Simulation summary

Calculations on the (010) surface of LaAu (Cmcm) (17.0 Å film) with r2SCAN (remark: doubtful: it includes the strain energy of another functional's geometry) yield a specific surface energy of 0.77 J m-2. Calculations on AlGa (P4/mmm) with r2SCAN yield an electronic density of states near the Fermi level (within about 0.4 eV) of 0.350 states/eV per atom. With PBE, we obtain for wurtzite InP (P63mc) a unit-cell parameter a of 4.206 Å and a c lattice constant of 6.900 Å. Experimentally, InP (P63mc) has a = 4.142, c = 6.801 Å (nanostructure, X-ray diffraction). Calculations on Sn substituting for As (site 2 of 2) in Al8P3As2Sb3 (P3m1) (1 in 6) with PBE (remark: doubtful) yield a net magnetic moment of the simulation cell (spin only) of 0.133 μB and a maximum local spin moment of 0.014 μB. Calculations on C substituting for N (next to 4 In, 1 Sc and 1 Y) in YScInN3 (I4mm) (1 in 15) with r2SCAN yield a unit-cell parameter a of 3.325 Å, a c lattice constant of 14.22 Å, a ⟨d⟩ from the doped site to its 6 NNs of 2.384 Å and a ΔV_atom/V_atom of 0.964 %. Calculations on AgScP2S6 (P-31c) with LDA yield a directionally averaged hole effective mass (harmonic mean) of 2.063 m₀. With PBEsol, we obtain for the (110) surface of LiZn (Pm-3m) (8.6 Å film) a specific surface energy of 0.66 J m-2. Calculations on a neutral Zn(i) center in magnesium cadmium zinc oxide MgCd3Zn4O8 (P3m1) (32-atom host supercell, chemical potentials taken from the elemental phases) with PBEsol yield an energy of formation of 1.94 eV. Calculations on the (100) surface of LiAgF2 (Pmn21) (6.3 Å film) with PBEsol yield an electron affinity χ of 4.57 eV. With PBE, we obtain for a Sb(Te) center in a sheet of ScTeI (Sb doping level: 25%) (remark: doubtful) a vacuum work function of 5.45 eV. Calculations on BaCu2Bi2O8 (R-3) with PBEsol yield a volume per atom of 14.5 A^3/atom. With PBE+D3(BJ), we obtain for the (0001) surface of α-Ga2O3 (R-3c) (9.1 Å film) (remark: doubtful: it includes the strain energy of another functional's geometry) a specific surface energy of 1.33 J m-2.